DFT results

When B4N3P [Pmm2] is calculated with GFN1-xTB (tight binding), the aggregate shear-wave velocity VS is 8.710 km/s and the Debye temperature (elastic) is 1470 K. We ran DFT (r2SCAN) on monoclinic Y3AlN4 [Pm, monoclinic] and found that its aggregate shear-wave velocity VS is 3.028 km/s and its Debye temperature (elastic) is 405.1 K. When monoclinic Sr2HfSnO6 [C2/m, monoclinic] is calculated with DFT (PBEsol), the aggregate shear-wave velocity VS is 3.389 km/s and the Debye temperature (elastic) is 474.3 K. When monoclinic In2YAlN4 [Cm, monoclinic] is calculated with DFT (PBE), the aggregate shear-wave velocity VS is 3.026 km/s and the Debye temperature (elastic) is 408.1 K. When monoclinic Cd2VAsO7 [C2/m, monoclinic] (100% unlike-species pairs, C2/m ordering) is calculated with SevenNet-0 (machine-learned potential), the aggregate shear-wave velocity VS is 2.260 km/s and the Debye temperature (elastic) is 309.6 K. When monoclinic bismuth monoselenide [P21/c, monoclinic] is calculated with DFT (LDA), the aggregate shear-wave velocity VS is 1.268 km/s and the Debye temperature (elastic) is 137.8 K. When β-cuprous selenide is calculated with DFT (LDA) (remark: doubtful), the aggregate shear-wave velocity VS is 0.552 km/s and the Debye temperature (elastic) is 75.96 K. Measurements on it find a Debye temperature of 235 K (α). We ran DFT (LDA) on Au [Fm-3m] and found that its aggregate shear-wave velocity VS is 1.111 km/s and its Debye temperature (elastic) is 147.6 K. When Au (Fm-3m) is measured, the transverse speed of sound is 1200 m/s (293 K, hard-drawn) and the Debye temperature is 162.3 K (compiled low-temperature limit). When tetragonal AlGaB2As4 [P-42m, tetragonal] is calculated with DFT (PBEsol), the aggregate shear-wave velocity VS is 3.632 km/s and the Debye temperature (elastic) is 457.5 K. We ran PET-OMAD-S+D3(BJ) (machine-learned potential) on monoclinic In4Al2B2Sb3As5 [C2, monoclinic] and found that its aggregate shear-wave velocity VS is 2.329 km/s and its Debye temperature (elastic) is 268.9 K. We ran DFT (PBEsol) on Ga2Al4PAs5 [P3m1] and found that its aggregate shear-wave velocity VS is 3.174 km/s and its Debye temperature (elastic) is 372.9 K. We ran DFT (LDA) on hexagonal SiGe [P63/mmc, hexagonal] and found that its aggregate shear-wave velocity VS is 2.576 km/s and its Debye temperature (elastic) is 333.0 K. When cubic rubidium nickel fluoride [Pm-3m, cubic] is calculated with RPBE, the aggregate shear-wave velocity VS is 2.945 km/s and the Debye temperature (elastic) is 397.6 K. In experiments on RbNiF3 (P63/mmc), the Debye temperature is 325 K (single crystal, calorimetric, low temperature, lattice part after subtracting calculated spin-wave specific heat, ac calorimetry). When triclinic TaVMoO8 [P1, triclinic] (100% unlike-species pairs, P1 ordering) is calculated with PET-OMat-S (machine-learned potential), the aggregate shear-wave velocity VS is 3.276 km/s and the Debye temperature (elastic) is 452.4 K. We ran PET-OMAD-S (machine-learned potential) on trigonal NbSiC2 [P3m1, trigonal] (38% unlike-species pairs, P3m1 ordering) and found that its aggregate shear-wave velocity VS is 3.722 km/s and its Debye temperature (elastic) is 540.6 K. When Ge [P43212] is calculated with MACE-MPA-0 (machine-learned potential), the aggregate shear-wave velocity VS is 2.579 km/s and the Debye temperature (elastic) is 304.8 K. Experimentally, Ge (Fd-3m) has a Debye temperature of 374 K (compiled low-temperature limit). Experimentally, Ge (cubic, Fd-3m) has a transverse speed of sound of 3.207 km/s (0 K). We ran DFT (PBEsol) on GaAlP2 [R3m] and found that its aggregate shear-wave velocity VS is 3.889 km/s and its Debye temperature (elastic) is 471.9 K. When triclinic RbKAs2F12 [P-1, triclinic] is calculated with DFT (PBEsol), the aggregate shear-wave velocity VS is 1.355 km/s and the Debye temperature (elastic) is 181.3 K. We ran PET-OMat-S (machine-learned potential) on hexagonal Ca3Ag3AsP2 [P-62c, hexagonal] and found that its aggregate shear-wave velocity VS is 2.712 km/s and its Debye temperature (elastic) is 326.3 K. We ran SevenNet-l3i5 (machine-learned potential) on TaNbCN [C2] and found that its aggregate shear-wave velocity VS is 3.568 km/s and its Debye temperature (elastic) is 528.2 K. We ran PET-OMat-S (machine-learned potential) on orthorhombic Hf2RuNi [Immm, orthorhombic] and found that its aggregate shear-wave velocity VS is 2.029 km/s and its Debye temperature (elastic) is 266.4 K. We ran DFT (PBEsol) on rock-salt zinc telluride and found that its aggregate shear-wave velocity VS is 1.805 km/s and its Debye temperature (elastic) is 213.2 K. Measurements on ZnTe (F-43m) find a Debye temperature of 220 K (from elastic constants, from measured elastic constants). When monoclinic PbZn3SeSTe2 [Cm, monoclinic] is calculated with DFT (PBE), the aggregate shear-wave velocity VS is 1.545 km/s and the Debye temperature (elastic) is 169.4 K. We ran PET-OMAD-S (machine-learned potential) on AgGaSSe [C2] (C2 order) and found that its aggregate shear-wave velocity VS is 1.844 km/s and its Debye temperature (elastic) is 218.9 K.